Calculated properties

## tetragonal Al1 Mn4 Ti5 (P4/mmm, no. 123), double counting: fixed, bands: r2scan, kelvin: 600
r2SCAN+DMFT at 600 K with a fixed double counting, paramagnetic results
PM-state E_gap (DMFT): 0.0 eV
m*/m_band (DMFT): 1.29
DMFT long-time local moment along one axis in the paramagnetic state, maximum over sites: 0.37 μB
maximum root-mean-square z component of the instantaneous local moment in DMFT: 1.85 μB

## SnIr2O6 (P42/mnm)
r2SCAN+rVV10 results
atomic volume: 11 Å^3/atom

## rhombohedral Cr1 S3 Sb1 (R3̄, no. 148)
r2SCAN+rVV10 results
maximum local magnetic moment: 2.68 μB
saturation magnetic polarisation Js: 0.00 T
min(E_non-FM) − EFM: -7.3 meV per magnetic atom
expt.: Cr1 S3 Sb1 (Pnma): ordered moment 2.37 μB (for Cr, neutron powder diffraction)

## CuAu2GeP2 (P21/c)
r2SCAN+rVV10 results
atomic volume: 18 Å^3/atom

## monoclinic Li8 Mn3 O15 Sn4 (C2/m, no. 12)
r2SCAN+U results
ρ: 5.06 g/cc
formation energy with respect to competing phases: 14 meV per atom

## MnAu6Zn (P21/m)
r²SCAN results
magnetic moment per atom: 0.6 μB/atom

## cubic Mn3 Mo1 N4 (P4̄3m, no. 215)
r²SCAN results
net magnetization after relaxing the spin orientations: 0.00 T
EFM − E_min (minimum over collinear and non-collinear orders): 430 meV per magnetic atom

## rhombohedral Bi4 In3 Li1 Zn1 (R3m, no. 160)
r2SCAN+rVV10 results
bulk modulus K: 39 GPa

## rhombohedral Si3 Sr3 Y2 (R3̄m, no. 166)
r²SCAN results
magnetic moment per atom: 0.0 μB/atom

## inverse spinel CuFe2O4 (Imma)
r2SCAN+U results
maximum local magnetic moment: 3.95 μB
saturation magnetic polarisation Js: 0.16 T
min(E_non-FM) − EFM: -188 meV per magnetic atom
expt.: CuFe2O4 (tetragonal spinel, I41/amd): saturation magnetisation 0.17 T (298 K, slow cooled)

## trigonal C1 Fe6 Sb2 (P3̄m1, no. 164)
r²SCAN results
magnetic moment per atom: 0.0 μB/atom

## hexagonal Cr1 Lu3 Pr3 Sb1 Te1 (P6̄, no. 174)
r²SCAN results
formation energy per atom: -0.7 eV/atom

## tetragonal F4 Ge7 S12 (P4̄, no. 81)
r2SCAN+rVV10 results
ρ: 3.26 g/cc
atomization energy per atom: 3.86 eV/atom

## tetragonal Mn2 O5 S1 (I4₁/amd, no. 141)
r2SCAN+U results
calculated energy band gap: 2.8 eV

## monoclinic N1 Ta4 (C2/m, no. 12)
r²SCAN results
atomic volume: 16 Å^3/atom

## orthorhombic C1 S5 Sr1 Zr3 (Cmcm, no. 63)
r²SCAN results
ρ: 3.46 g/cc
formation energy with respect to competing phases: 126 meV per atom
atomization energy per atom: 5.82 eV/atom

## orthorhombic N2 Ti1 W1 (Imm2, no. 44)
r²SCAN results
atomic volume: 10 Å^3/atom

## cubic Ag3 Sb1 Te4 (P4̄3m, no. 215)
a learned potential, on a structure that the potential relaxed and DFT didn't results
MLIP-relaxed volume (no DFT relaxation): 31.97 Å^3/atom
ΔEf with both energy and relaxation from an ML potential instead of DFT: 0.014 eV/atom
MLP-predicted formation energy with respect to competing phases for a structure relaxed by the MLP only, without DFT: 102 meV per atom

## triclinic C1 Ga3 (P1̄, no. 2)
r²SCAN results
formation energy per atom: 0.0 eV/atom

## cubic K3 Sb2 Tm1 (Ia3̄, no. 206)
HSE06 results
remark: 4f levels left out
calculated energy band gap: 2.0 eV

## rhombohedral O3 Rh2(011̄2) slab (R3̄c, no. 167)
r²SCAN results
surface energy σ: 1.6 J/m2

## rhombohedral Au1 Rh1 S2(011̄2) slab (R3̄m, no. 166)
r²SCAN results
surface energy σ: 0.6 J/m2

## GaBN2 (P21)
r²SCAN results
formation energy per atom: -0.8 eV/atom

## tetragonal Ir1 K1 O4 (I4₁/amd, no. 141)
HSE06 results
formation energy per atom: -0.7 eV/atom